Pt3Pd3Ag3AlIn2 (Cmm2); DFT-r2SCAN; volume per atom: 16.3 Å³ per atom
LuTi2Al4 (I4/mmm); DFT-PBEsol; average DOS within approximately ±0.4 eV of the Fermi level: 0.908 states/eV per atom; Hill shear modulus: 67.36 GPa; E_VRH: 165.8 GPa; C11: 171.8 GPa; C12: 86.89 GPa; C13: 61.85 GPa
GaSnO2 (R-3m); DFT-PBEsol; Poisson's ratio (Voigt–Reuss–Hill average): 0.323; longitudinal sound velocity vl (polycrystalline): 5.568 km/s; vt (polycrystal): 2.850 km/s; θD^el: 401.3 K
white tin (tin); DFT-HSE06; volume per atom: 27.3 Å³ per atom [expt.: volume 27.06 Å³/atom (298 K, diffraction)]